| compound | symmetry | system | functional | result | measured |
|---|---|---|---|---|---|
| (11-20) rhombohedral Li4Ag2PbBi surface | R3m, rhombohedral | 11.8 Å film | DFT (PBEsol) | work function 4.01 eV | - |
| monoclinic Sc5Al2N7 | C2/m, monoclinic | - | DFT (PBEsol) | lattice constant a 10.22 Å; lattice constant b 3.081 Å; lattice constant c 9.345 Å | - |
| zircon LuVO4 | - | - | BLYP | calculated band gap 2.95 eV | band gap 3.79 eV (normal-incidence reflectance maximum) |
| NbW2Si6 | Fmmm | (001) surface, 6.8 Å film | DFT (PBE) | work function 4.64 eV | - |